DFT results

Within GGA-PBEsol, Hf (R-3m) is found to have a volume of 22 Å³ per atom. When Hf (P63/mmc) is measured, the volume is 22.35 Å³/atom (diffraction).
zirconium tritelluride (P4/mmm, #123) was studied in MACE-MPA-0 (machine-learned potential), where its volume equals 29 Å³ per atom. In experiments on ZrTe3 (P21/m), the volume is 28.95 Å³/atom (293 K, diffraction).
VPd3 (Fmmm, #69) (-1% biaxial strain in the (001) plane) was studied in GGA-PBEsol, where its volume equals 14 Å³ per atom. Experimentally, unstrained VPd3 (I4/mmm) has a volume of 14.34 Å³/atom (diffraction).
Within MACE-MPA-0 (machine-learned potential), Cd2SnZnO4 (Imm2, #44) is found to have a volume of 18 Å³ per atom.
Within r²SCAN, Hg4SSeTe2 (Ama2, #40) is found to have a volume of 32 Å³ per atom.
Hf2Ti2SnS10 (C2/m, #12) was studied in PET-MAD-S 1.6+D3(BJ) (machine-learned potential), where its volume equals 21 Å³ per atom.
Within r²SCAN, Sc3C2 (R-3m, #166) (at 10 GPa) is found to have a volume of 15 Å³ per atom.
Pd2SSe (P-4m2, #115) was studied in GGA-PBEsol, where its volume equals 20 Å³ per atom.
Within r2SCAN+rVV10, C14H12CoN2O10 (P-1, #2) (at 8 GPa) is found to have a volume of 7 Å³ per atom. In experiments on C14H12CoN2O10 (P-1) at ambient pressure, the volume is 9.77 Å³/atom (293 K, diffraction).
Within r²SCAN, SrCaY4O8 (F-43m, #216) is found to have a volume of 16 Å³ per atom.
Within PET-OMat-S+D3(BJ) (machine-learned potential), C6H7FO3 (P1, #1) (at 2 GPa) is found to have a volume of 8 Å³ per atom. When C6H7FO3 (P1) at ambient pressure is measured, the volume is 8.39 Å³/atom (150 K, diffraction).
Within HSE03, Ti5Mo4 (P-3m1, #164) (+2.4% biaxial strain in the (10-10) plane) is found to have a volume of 16 Å³ per atom.